r2SCAN gives monoclinic Ag2HgGaF6 (C2/m, #12) a density of 7.380 g/cm³, a lattice constant a of 7.439 Å, a lattice constant b of 7.673 Å, a lattice constant c of 5.151 Å, a β of the conventional cell of 113.3 ° and a mean distance from the Hg site to its 2 nearest neighbours of 2.462 Å.
PBEsol gives VCrNi8 (P4/m) (+2.4% biaxial strain in the (001) plane, other dimensions held) (remark: without LO-TO splitting) a highest zone-center phonon of 254 cm-1.
PET-OMAD-S (machine-learned potential) predicts that trigonal ZrNbMo (P3m1, #156) has a bulk modulus of 145 GPa.
r2SCAN+D3(BJ) predicts that Cu2SnCl6 (R3) has a lowest optical phonon at the zone centre (negative if imaginary) of 65.07 cm⁻¹.
MACE-MPA-0 (machine-learned potential) predicts that trigonal Zn2In3 (P-3m1, #164) (remark: doubtful: it relaxed to a cell whose proportions differ from the given one's by over 8%; without LO-TO splitting) has a highest zone-center phonon of 124 cm-1.
PET-OMat-S (machine-learned potential) gives rhombohedral CaLa2Ir (R3m, #160) (at 6 GPa) (remark: without LO-TO splitting) a highest zone-center phonon of 164 cm-1.
GFN1-xTB (tight binding) gives rhombohedral ordered Ge0.6Si0.4 (R-3m, #166) (+4.5% (0001) biaxial strain) a volume of 25 Å³/atom.
r2SCAN gives orthorhombic ordered GaAs0.6Sb0.4 (Imm2, #44) a calculated band gap of 0.3 eV. As measured, GaAs0.6Sb0.4 (alloy, F-43m) has a band gap of 0.95 eV (298 K, E0 transition; flash-evaporated films and bulk samples, optical measurement).
SevenNet-l3i5 (machine-learned potential) gives tetragonal TiAgCu (I4mm, #107) (at the lattice parameters of ZrAgCu) (remark: without LO-TO splitting) a highest zone-center phonon of 178 cm-1.
r2SCAN+rVV10 gives trigonal Ge2Bi2S5 (P-3m1, #164) a lattice constant a of 3.924 Å, a lattice constant c of 15.66 Å, a density of 5.753 g/cm³ and a mean distance to the nearest neighbour of 2.711 Å.
HISS predicts that monoclinic SiO2 (C2, #5) (-2.4% biaxial strain in (010), no Poisson relaxation) has a calculated smallest direct gap of 8.584 eV. Experimentally, unstrained SiO2 (P42/mnm) has an optical gap of 8.75 eV (single crystal, 290 K, optical absorption threshold).
r2SCAN gives tetragonal YSc2InN (P4/mmm, #123) a lattice constant a of 4.503 Å, a lattice constant c of 4.750 Å, a density of 5.305 g/cm³, a mean distance to the nearest neighbour of 2.463 Å and a mean distance from N to its 6 nearest neighbours of 2.293 Å.